DFT results

hybrid DFT (HSE06) run on Br4 I2 Sn3 (P-3m1), biaxially strained by -2% in the (0001) plane finished: computed smallest direct gap = 2.625 eV
DFT (r2SCAN) run on Co1 Ge1 Ni1 Si1 (Pm), biaxially strained by +0.5% in the (001) plane finished: lattice constant a = 5.189 Å, lattice constant b = 3.301 Å, lattice constant c = 5.810 Å, density = 7.287 g/cm³, mean distance to the nearest neighbour = 2.286 Å, shortest distance from Si to its first shell of neighbours = 2.244 Å
DFT-PBEsol run on Bi3 Co2 La9 Ni1 (P-3m1), ε_[1-100] = +2.4%, uniaxial (remark: doubtful: the cells may differ in a second way, such as a distortion that only some of them made, so their differences needn't come from the stated change) finished: density of states within about 0.4 eV of the Fermi level = 0.983 states/eV per atom
DFT (LDA) run on Mg4 Ru1 Zn3 (P4/mmm) (remark: doubtful: it includes the strain energy of another functional's geometry) finished: energy of formation = 0.0 eV/atom
MACE-MPA-0+D3(BJ) (machine-learned potential) run on Ca3 Lu1 N1 P2 (Immm) finished: shear modulus (Hill average) = 48.04 GPa, Young's modulus (Hill average) = 117.1 GPa, Poisson's ratio (Hill average) = 0.219, longitudinal speed of sound in a polycrystal = 5.636 km/s, transverse speed of sound in a polycrystal = 3.382 km/s, elastic Debye temperature = 404.0 K
OFR2 run on Co1 O3 Pd1 (R-3) finished: computed band gap = 0.0 eV
DFT (r2SCAN) run on In3 S4 (Fd-3m), ε_[001] = +1%, uniaxial finished: volume = 24 Å³/atom; vs experiment: unstrained In3 S4 (Fd-3m): volume = 22.02 Å³/atom (diffraction)
DFT (LDA) run on Hf2ZnAl (Pmmm) finished: volume = 17 Å³/atom
SCAN run on C₈H₆S₂ (P2₁/c) finished: hole mass (harmonic mean over directions) = 4.936 m_e
TM run on CrAs2Se6 (R3) finished: density of states within about 0.2 eV of the Fermi level = 0.598 states/eV per atom, largest spin moment on one atom = 2.705 μB
MS0 run on C₁₀H₆S₂ (P-1), at a pressure of 0.5 GPa finished: computed band gap = 2.8 eV
DFT (r2SCAN) run on copper(II) molybdate (CuMoO₄) (C2/c) finished: net moment = 0.2 μB/atom
PET-OMAD-S (machine-learned potential) run on Rb2AgRhCl6 (Fm-3m) finished: shear modulus (Hill average) = 13.53 GPa, Young's modulus (Hill average) = 36.40 GPa, elastic constant C11 = 62.91 GPa, elastic constant C12 = 27.38 GPa, elastic constant C44 = 11.26 GPa, Poisson's ratio (Hill average) = 0.345
DFT (r2SCAN) run on Ag1 Cu5 Nb2 Ti2 (P4mm) finished: net moment = 0.1 μB/atom
hybrid DFT (HSE06) run on V2CTe (P63/mmc) finished: bulk modulus = 161 GPa
LAK run on Au1 Bi1 Ca1 (P6₃mc), biaxially strained by +3% in the (0001) plane finished: reflectance at 589 nm = 53.63 %, refractive index at 589 nm = 3.923, extinction coefficient at 589 nm = 3.099, refractive index at 193 nm = 0.861, extinction coefficient at 193 nm = 1.847